DFT results

TiNiSi<sub>4</sub> (titanium nickel silicide) (Amm2, #38), at 5 gigapascals; DFT-PBEsol; volume 13 Å³ per atom
Mn2Fe3Pd7 (Fmmm), on the lattice of Mn2Fe3Ni7; DFT-PBEsol; mean distance to the nearest neighbour 2.461 Å; mean distance from the Pd site to its 12 nearest neighbours 2.488 Å
ordered Mg<sub>0.5</sub>Zn<sub>0.5</sub>Se (R3m, #160), uniaxially strained by +1.5% along [0001]; GLLB-SC; calculated smallest direct gap 2.927 eV
RuCo<sub>2</sub>Cu intermetallic (C2/m, #12), +3.6% [010] uniaxial strain, lateral dimensions fixed; DFT-PBEsol (remark: not the ground state; doubtful); energy relative to the unstrained cell 15.82 meV/atom
MgY<sub>4</sub>ScIr<sub>2</sub> intermetallic (R-3m, #166); DFT (LDA) (remark: doubtful: it includes the strain energy of another functional's geometry); formation energy -0.3 eV per atom
SnSe2, sheet; optB88-vdW; mean electron effective mass 0.34 electron masses
iron arsenide (P6<sub>3</sub>/mmc, #194); DFT (r2SCAN); density of states within about 0.4 eV of the Fermi level 0.899 states/eV per atom; spin polarisation near the Fermi level -42.54 %; largest spin moment on one atom 1.586 μB [experiment: FeAs (orthorhombic MnP-type, Pnma): ordered moment 0.5 μB (powder, for Fe, 12 K, neutron diffraction)]
Pd<sub>3</sub>Bi<sub>2</sub>AlI<sub>2</sub> (palladium bismuth aluminum iodide) (I-4m2, #119), lattice parameters set to Pd<sub>3</sub>In<sub>2</sub>AlI<sub>2</sub> values; PBE+D3(BJ); density of states within about 0.2 eV of the Fermi level 0.369 states/eV per atom
NaHgAs<sub>3</sub>O<sub>6</sub> (R3, #146); DFT-PBEsol (remark: without LO-TO splitting); highest zone-center phonon frequency 821 cm⁻¹
lithium bismuthide (P6<sub>3</sub>/mmc, #194); GW (G0W0 from PBEsol); calculated band gap 0.9 eV [experiment: Li3Bi (Fm-3m): band gap 0.7 eV (thermal gap)]
LiLaHfTiO6 (F-43m); hybrid DFT (HSE06); calculated smallest direct gap 3.945 eV
Hf<sub>2</sub>WTaO<sub>8</sub> (hafnium tungsten tantalum oxide) (Cmmm, #65); DFT-PBE (remark: doubtful: it includes the strain energy of another functional's geometry); formation energy -2.7 eV per atom
sigma-Ni2P2O7 (P21/c), +1% biaxial strain in the (001) plane; DFT-PBEsol (remark: not the ground state); largest spin moment on one atom 1.621 μB; energy relative to the unstrained cell 1.086 meV/atom; mean in-plane stress, positive in tension 1.980 GPa
Li12TeMoN8 (P-4m2); DFT (LDA); calculated band gap 2.7 eV
CuNbO<sub>3</sub> (copper niobium oxide) (R-3c, #167), uniaxially strained by -2.4% along [1-100]; DFT (LDA); hole mass (harmonic mean over directions) 1.685 m_e; energy relative to the unstrained cell 1.584 meV/atom; uniaxial stress, positive in tension -2.227 GPa
LaNiAl<sub>2</sub> intermetallic (Cmmm, #65), under biaxial strain of -0.75% in the (001) plane; DFT-PBEsol (remark: doubtful: the k-mesh, or the interpolation on it, may be too coarse); density of states within about 0.2 eV of the Fermi level 0.789 states/eV per atom
layered LiCoO2 (R-3m); PET-MAD-S 1.6 (machine-learned potential); lowest optical phonon at the zone centre (negative if imaginary) 229.4 cm⁻¹
TiVGe4 (F222); DFT-PBEsol; volume 15 Å³ per atom
CsKCa<sub>2</sub>Sb<sub>2</sub> (cesium potassium calcium antimonide) (Pmmm, #47); DFT (LDA); volume 42 Å³ per atom
Cu<sub>3</sub>Au<sub>2</sub>Ag<sub>3</sub>Sn<sub>4</sub> intermetallic (P2/m, #10); SevenNet-0 (machine-learned potential); bulk modulus 61 GPa
ordered Sn<sub>0.5</sub>Ge<sub>0.5</sub> (I-4m2, #119), at 4 gigapascals; PET-OMat-S (machine-learned potential); volume 22 Å³ per atom
InNb<sub>2</sub>AsS<sub>4</sub> (P-3m1, #164); LAK (remark: doubtful); density of states within about 0.2 eV of the Fermi level 0.350 states/eV per atom
FePt<sub>2</sub>Ni intermetallic (P4/mmm, #123), uniaxially strained by -1% along [001]; SevenNet-0 (machine-learned potential); volume 14 Å³ per atom
NiFe (P-6m2); r²SCAN+rVV10; net magnetic moment 1.7 μB per atom [experiment: Fe0.5Ni0.5 (alloy, Fm-3m): saturation moment per atom 1.65 μB (magnetisation)]
ScBa<sub>2</sub>Au<sub>3</sub>O<sub>7</sub> (scandium barium gold oxide) (Pmmm, #47), at 8 gigapascals; DFT-PBE; volume 15 Å³ per atom
TiHf<sub>3</sub>C<sub>3</sub>N (R3m, #160), under biaxial strain of +1% in the (0001) plane; DFT-PBEsol; strain normal to the (0001) plane -0.523 %
hexagonal chromium disilicide, uniaxially strained by +1.2% along [0001]; optB88-vdW; hole mass (harmonic mean over directions) 1.135 m_e [experiment: unstrained CrSi2 (C40, P6222): hole mass 5 m_e (density-of-states, approximate)]
NaKTaNbO6 (R3); DFT-PBE; mean electron effective mass 3.64 electron masses
19H-SiC (P3m1); LAK; calculated smallest direct gap 4.013 eV [experiment: SiC (3C, F-43m): smallest direct gap 6.0 eV (298 K)]
Sc<sub>2</sub>RuBiO<sub>6</sub> (scandium ruthenium bismuth oxide) (R3, #146), under biaxial strain of +0.75% in the (0001) plane; MACE-MPA-0 (machine-learned potential); volume 13 Å³ per atom
TiMoCN (P3m1, #156), under biaxial strain of -3.6% in the (10-10) plane; PET-OMAD-S (machine-learned potential); energy relative to the unstrained cell 54.71 meV/atom; mean in-plane stress, positive in tension -25.77 GPa
BaSrHf2O6 (P4/mmm); DFT-PBE; mean electron effective mass 0.49 electron masses